DFT results

Compound & Symmetry & System & Method & Result & experimental value \\
\hline
ordered Ga0.5Al0.5P0.25Sb0.75 & Cm, #8 & - & r2SCAN & atomic volume 27 Å3/atom & - \\
AcO6ScTe & P312, #149 & - & r2SCAN+D3(BJ) & enthalpy of formation -2.8 eV atom⁻¹ & - \\
Cu3Pd & I4/mmm, #139 & - & N12 & electronic DOS in a window of about ±0.2 eV centered on the Fermi energy 0.306 states/eV per atom; Fermi velocity averaged over the Fermi surface 8.456 10⁵ m/s; direction-averaged ωp 7.239 eV; unscreened plasma energy in the basal plane 6.995 eV; free-carrier plasma energy in the c direction 7.703 eV; orientation-averaged ρλ product 8.805 10⁻¹⁶ Ω m² & - \\
Ag2LaSe4Y & P2/m, #10 & - & MACE-MPA-0 (machine-learned potential) & bulk modulus B 50 GPa & - \\
barium trisulfide (BaS3) & Cmcm, #63 & - & r2SCAN & ΘD (elastic) 183.9 K & - \\
HfRh & P2_1/m, #11 & - & PBEsol & atomic volume 17 Å3/atom & HfRh (Pm-3m): volume 16.80 Å³/atom (diffraction) \\
Sc3SnZn2 & P4/mmm, #123 & - & HSEsol & electronic DOS in a window of about ±0.2 eV centered on the Fermi energy 0.430 states/eV per atom & - \\
GeHfMo & Pnma, #62 & - & HSE06 & electronic DOS in a window of about ±0.4 eV centered on the Fermi energy 0.327 states/eV per atom & - \\
Cs4Sn3PbSb4 & P3m1 & -2.4% biaxial strain in the (10-10) plane & r2SCAN & strain energy 5.478 meV per atom; mean in-plane stress (negative in compression) -0.877 GPa & - \\
hcp iron & P6_3/mmc, #194 & under +1.5% shear between [0001] and [1-100] & MEAM (force field) & strain energy 0.366 meV per atom; τ 0.663 GPa & - \\
ordered GaP0.5Sb0.5 & Cm, #8 & at the lattice parameters of Ga2AsSb & r2SCAN & calculated direct band gap 0.400 eV & - \\
TaMo3 & Fm-3m & - & r2SCAN & softest optical mode frequency at q = 0 (negative if unstable) 191.3 cm-1 & - \\
Sc2CH2 & P-3m1, #164 & (0001) plane strained biaxially by +1% & r2SCAN+rVV10 & electronic DOS in a window of about ±0.2 eV centered on the Fermi energy 0.120 states/eV per atom; strain energy 1.959 meV per atom; mean in-plane stress (negative in compression) 2.877 GPa & - \\
Al5Bi2PSb2 & R3m, #160 & - & HSE12s & effective mass of electrons 0.12 m_0 & - \\
CaGeTe2 & R-3m & - & LDA & bulk modulus B 50 GPa & - \\
PdAuZn10 & C2/m & - & HISS & atomic volume 15 Å3/atom & - \\
LaYGaGe & Amm2 & - & SCAN & atomic volume 25 Å3/atom & - \\
Br6InMgRb & P312, #149 & - & PET-OMAD-S (machine-learned potential) & enthalpy of formation -1.4 eV atom⁻¹ & - \\
Cu4FeS4 & I-42m, #121 & pressurized to 4.5 GPa & r2SCAN & a 5.251 angstrom; unit-cell parameter c 10.36 angstrom; mass per unit volume 5.093 g/cc; average nearest-neighbor distance 2.251 angstrom; minimum distance from Cu to its nearest neighbors 2.242 angstrom; d_max from Cu to its first coordination shell 2.271 angstrom & - \\
Cs3RbAu2AsP & Pm & - & PBEsol & enthalpy of formation -0.5 eV atom⁻¹ & - \\
Ge2O7ScY & C2, #5 & - & DD-RSH-CAM & calculated direct band gap 7.872 eV & - \\
BeSb2Si & I-42d, #122 & - & PBEsol & C13 41.50 GPa; C33 103.1 GPa; C44 49.96 GPa; ν_VRH 0.229; longitudinal wave speed cL in a polycrystal 4.936 km/s; polycrystalline transverse sound velocity 2.925 km/s & - \\
tungsten phosphide (WP) & P6_3/mmc, #194 & relaxed from the NiAs structure type & optB88-vdW & calculated band gap 0.0 eV & WP (Pnma): band gap 0 eV (a metal, no gap) \\
Cs2OSb2Te3 & P1, #1 & - & MACE-MPA-0 (machine-learned potential) & Voigt–Reuss–Hill shear modulus 3.87 GPa; Young's modulus E in the Hill approximation 10.18 GPa; ν_VRH 0.317; longitudinal wave speed cL in a polycrystal 1.828 km/s; polycrystalline transverse sound velocity 0.946 km/s; ΘD (elastic) 89.56 K & - \\